{"formula": "perovskite rubidium manganese trifluoride", "sg": "Pm3̄m, cubic", "xc": "r2SCAN", "spin magnetic moment of Mn [μ_B]": 4.22}
{"formula": "double perovskite cesium sodium iron chloride", "sg": "Fm3̄m, cubic", "xc": "LDA", "remark": "the highest of several", "LO phonon frequency at Γ [cm^-1]": 302}
{"formula": "B1 chromium mononitride", "xc": "SCAN", "volume [Å³/atom]": 8.9, "expt.": "volume = 8.92 Å³/atom (diffraction)"}
{"formula": "tantalum pentachloride (TaCl₅)", "sg": "C2/m, monoclinic", "xc": "PBE+D3", "ΔHf [eV atom⁻¹]": -1.47, "expt.": "formation enthalpy = -859 kJ/mol (monoclinic, 298 K)"}
{"formula": "wurtzstannite copper cadmium germanium sulfide", "xc": "PBE0", "theoretical minimum direct energy gap [eV]": 2.39, "expt.": "band gap = 2.05 eV (orthorhombic wurtzite-like, quoted from earlier experiment)"}
{"formula": "AgAuTe₄", "sg": "P2/c, monoclinic", "xc": "r²SCAN+rVV10", "ΔHf [eV atom⁻¹]": -0.08}
{"formula": "zinc-blende InP", "sg": "F-43m", "case": "on the r2SCAN+rVV10 structure", "xc": "RPA", "ΔHf [eV atom⁻¹]": -0.31, "expt.": "formation enthalpy = -88.7 kJ/mol (298 K)"}
{"formula": "barium azide (Ba(N₃)₂)", "sg": "P2₁/m, monoclinic", "xc": "r²SCAN+D3", "volume [Å³/atom]": 16.0}
{"formula": "hexagonal perovskite Ba₅Ta₄O₁₅", "xc": "revPBE+D3", "volume [Å³/atom]": 14.4, "expt.": "volume = 14.23 Å³/atom (diffraction)"}
{"formula": "Cs2ZnGe3S8", "sg": "P21/c", "case": "on the r2SCAN+rVV10 structure", "xc": "DD-r²SCANH with r²SCAN's spin-orbit coupling", "remark": "it relaxed far from the starting structure", "theoretical energy band gap [eV]": 3.99, "expt.": "Cs2ZnGe3S8 (phase not stated): band gap = 3.32 eV"}
{"formula": "FeV₂O₄", "sg": "Fd3̄m, cubic", "xc": "PBEsol", "ΔHf [eV atom⁻¹]": -1.95}
{"formula": "jeppeite (potassium hexatitanate)", "case": "at the r2SCAN geometry", "xc": "CAM-B3LYP", "theoretical minimum direct energy gap [eV]": 7.69, "expt.": "band gap = 3.5 eV (powder)"}
{"formula": "AgBiP₂Se₆", "sg": "R3̄, rhombohedral", "xc": "r²SCAN0", "ΔHf [eV atom⁻¹]": -0.28}
{"formula": "pyrite-type osmium ditelluride", "case": "HSE06-optimized structure", "xc": "DD-RSH-CAM", "remark": "without spin–orbit coupling, which may invert its bands", "theoretical energy band gap [eV]": 0.52}
{"formula": "Pd2ZrGa", "sg": "Fm-3m", "xc": "revPBE", "volume [Å³/atom]": 17.1}
{"formula": "Ba₂YbTaO₆", "sg": "Fm3̄m, cubic", "xc": "HSE06", "lattice parameter along the a axis [Å]": 8.396, "expt.": "a = 8.39 Å (diffraction)"}